First-principles data

orthorhombic MgSTe2Zn2 [Imm2, no. 44] was studied in PET-MAD-S 1.6 (machine-learned potential), where its average volume per atom equals 26.7 Å^3/atom.

Within HSE06, orthorhombic Al9NbTaW [Fmm2, no. 42] is found to have an average volume per atom of 15.4 Å^3/atom.

orthorhombic cobalt monoboride [Cmcm, no. 63] was studied in optB88-vdW, where its average volume per atom equals 7.8 Å^3/atom. As measured, CoB (Pnma) has a volume of 7.86 Å³/atom (diffraction).

Within PBEsol, cubic AgCaPSr [F-43m, no. 216] is found to have an average volume per atom of 24.0 Å^3/atom.

Within vdW-DF, La2AgMg [Amm2] (remark: doubtful: it relaxed to a cell whose proportions differ from the given one's by over 8%) is found to have an average volume per atom of 31.2 Å^3/atom.

Within AM05, tetragonal Ag4InSn [P4/mmm, no. 123] is found to have an average volume per atom of 18.8 Å^3/atom.

tetragonal AlCuPt2 [P4/mmm, no. 123] was studied in LDA, where its average volume per atom equals 13.3 Å^3/atom.

SrGa4S7 [C2/c] was studied in r2SCAN, where its average volume per atom equals 24.6 Å^3/atom.